DFT results

Within AM05, Ag2BeGeSe4 (I-4) is found to have an enthalpy of formation of -0.32 eV per atom.
Within PBEsol, As2AuGe (C2/m) ((010) in-plane biaxial strain of +1.5%, no out-of-plane cell relaxation) (remark: without LO-TO splitting) is found to have a maximum zone-center phonon frequency (no LO-TO splitting) of 228 1/cm.
Within LDA, SnGe2Si5 (Pmm2) (-1.2% biaxial strain in the (100) plane) is found to have an E_strained − E_unstrained of 3.461 meV per atom and an average in-plane normal stress (+ tensile, − compressive) of -2.024 GPa.
Within PET-OMat-S (machine-learned potential), La3SSc (Pm-3m) (remark: without LO-TO splitting) is found to have a maximum zone-center phonon frequency (no LO-TO splitting) of 323 1/cm.
B20 manganese monosilicide ((001) plane strained biaxially by +0.75%) was studied in PBEsol, where its magnetic moment per atom equals 0.47 μB per atom. In the lab, unstrained MnSi (P213) shows a saturation moment per atom of 0.2 μB (below Curie temperature).
Within HSE06, Ga2AlB3N2P4 (Cm) (+1.5% biaxial strain in the (001) plane, other dimensions held) (remark: without LO-TO splitting) is found to have a maximum zone-center phonon frequency (no LO-TO splitting) of 919 1/cm.
Ge3C (P-4m2) was studied in PBEsol, where its C33 equals 183.1 GPa, its C44 equals 84.26 GPa, its Hill-averaged Poisson ratio equals 0.234, its empirical-model Hv equals 9.922 GPa, its polycrystalline longitudinal elastic wave velocity vl equals 5.779 km s⁻¹ and its polycrystalline shear wave velocity equals 3.404 km s⁻¹.
Within r²SCAN, Mo3V5 (P4/mmm) (using the Ta5Mo3 cell parameters) is found to have a N(E) within ~0.2 eV of EF of 1.396 states/eV per atom.
Within rVV10, PtS3SeV (P3m1) is found to have a lowest optical-branch frequency at the BZ center (negative for an imaginary mode) of 33.16 1/cm.
Lu2O3 (lutetium oxide) (Pnma) (using the Y2O3 cell parameters) was studied in r²SCAN (remark: without LO-TO splitting), where its maximum zone-center phonon frequency (no LO-TO splitting) equals 582 1/cm. In the lab, unstrained Lu2O3 (Ia-3) shows a highest zone-centre phonon of 612 cm⁻¹ (Raman).
Within PBEsol, CGe2Si5 (I-42m) is found to have a volume per atom of 17.6 Å3/atom.
LiLuSiCO6 (R3) was studied in SevenNet-0 (machine-learned potential), where its volume per atom equals 12.2 Å3/atom.
Within PBEsol, In2La3 (Immm) ((010) plane strained biaxially by -2.4%) is found to have a lowest optical-branch frequency at the BZ center (negative for an imaginary mode) of -34.26 1/cm.
Within LDA, CaScSe2 (P4/mmm) is found to have a lowest optical-branch frequency at the BZ center (negative for an imaginary mode) of 91.88 1/cm.
Within PBEsol, beta-strontium cyanamide (at 2 GPa) (remark: doubtful) is found to have a Tr(κL)/3 at 300 K of 8.973 W/(m K), a phonon thermal conductivity perpendicular to the c-axis at 300 K of 8.761 W/(m K), a κL along the c axis at 300 K of 9.398 W/(m K) and a Tr(κL)/3 at 300 K with zero isotopic mass variance of 9.001 W/(m K).
As3Cu2PY2Zn2 (Cm) ((001) plane strained biaxially by -2%) was studied in r²SCAN (remark: without LO-TO splitting), where its maximum zone-center phonon frequency (no LO-TO splitting) equals 292 1/cm.
Within HSE06, NbSc2Zn (P4/mmm) ((100) plane strained biaxially by -2.4%) is found to have a theoretical bandgap of 0.00 eV.
Within LAK, Ni2Si2Ti (P4/mbm) (using the MoNi2Si2 cell parameters) (remark: doubtful) is found to have a largest local magnetic moment (spin contribution) of 0.218 Bohr magnetons.
Within PBEsol+DMFT, VB2 (vanadium diboride) (R-3m) (+1.6% uniaxial strain parallel to [0001]) is found to have a largest lasting magnetic moment of any d shell in the paramagnetic regime of 0.070 Bohr magnetons, a largest instantaneous d-shell moment m_inst of 1.770 Bohr magnetons and a mass enhancement m*/m of 1.182.
AsPd2SbSr2 (C2/m) was studied in r²SCAN, where its volume per atom equals 25.6 Å3/atom.
HfOPb2S3 (Immm) was studied in HSE06, where its D_calc equals 7.532 g/cm³, its mean nearest-neighbour (NN) spacing equals 2.494 Å, its unit-cell parameter a equals 4.001 Å, its cell parameter along the b axis equals 4.951 Å, its c-axis lattice parameter equals 15.69 Å and its mean distance between the lead site and the 9 closest atoms equals 3.185 Å.
Within r²SCAN, Al3NiRu2 (P-3m1) (at 7.5 GPa) is found to have a lowest optical-branch frequency at the BZ center (negative for an imaginary mode) of 205.4 1/cm.
Ag3HfNaS4 (P-43m) was studied in r2SCAN+D3(BJ), where its enthalpy of formation equals -0.91 eV per atom.
Within PET-OMAD-S (machine-learned potential), ordered Sn0.6Si0.3Ge0.1 (R3m) (at 3 GPa) is found to have a volume per atom of 27.2 Å3/atom.